DFT results

| Formula | Space group | System | Functional | Remark | Result | measured |
|---|---|---|---|---|---|---|
| H6 K1 Rb2 Sc1 | Fm-3m | (1 1 0)-oriented surface, 13.0 Å slab | HSE03 | - | valence band maximum below the vacuum level 5.23 eV | - |
| Au4N3Br3 | C2 | - | PBE | - | E<sub>form</sub> 0.86 eV/atom | - |
| ordered W<sub>0.5</sub>Mo<sub>0.5</sub>Si<sub>2</sub> | C2/m | (1 0 0)-oriented surface, 15.6 Å slab | PBEsol | - | DOS near E<sub>F</sub> (about ±0.2 eV) 0.305 states/eV per atom | - |
| β-Si<sub>3</sub>N<sub>4</sub> | P6<sub>3</sub>/m | - | r2SCAN | doubtful: it includes the strain energy of another functional's geometry | E<sub>form</sub> -1.33 eV/atom | formation enthalpy -828 kJ/mol (powder, 298.15 K, fluorine combustion calorimetry) |
| Al2 Ga1 | C2/c | (0 0 1)-oriented surface, 6.9 Å slab | PBEsol | doubtful | DOS near E<sub>F</sub> (about ±0.2 eV) 0.322 states/eV per atom | - |
| Ge1 Si1 W1 | P4/mmm | - | SCAN | - | DOS near E<sub>F</sub> (about ±0.4 eV) 0.146 states/eV per atom | - |
| Nb1 Se2 Te2 W1 | P-6m2 | Br<sub>Se</sub>, 1 of 8 replaced | PBE+D3(BJ) | - | cell parameter a 3.413 Å; lattice parameter c 13.40 Å; average of the 3 shortest interatomic distances from the doping site 2.628 Å; atomic volume change ΔΩ/Ω<sub>0</sub> 0.003 % | - |
| ordered Si<sub>0.5</sub>Ge<sub>0.5</sub> | R-3m | (11-20)-oriented surface, 7.9 Å thick hydrogen-passivated film | HSE06 | - | calculated minimum vertical band gap 1.803 eV | - |
| AgAuSSe | R3m | (11-20) surface, 8.0 Å film | PW91 | - | DOS near E<sub>F</sub> (about ±0.2 eV) 0.514 states/eV per atom | - |
| cinnabar-type HgTe | - | (10-10)-oriented surface, 17.8 Å slab | r2SCAN | - | electron affinity (EA) 4.16 eV | HgTe (F-43m): electron affinity 5.5 eV |
| PbMnCl2I2 | P2/m | - | MACE-MPA-0+D3(BJ) (machine-learned potential) | without LO-TO splitting | highest optical phonon frequency at Γ 199 1/cm | - |
| B1 Sb1 | - | thin film exposing the (110) face, approximately 8 Å thick | PBE | - | calculated minimum vertical band gap 0.944 eV | - |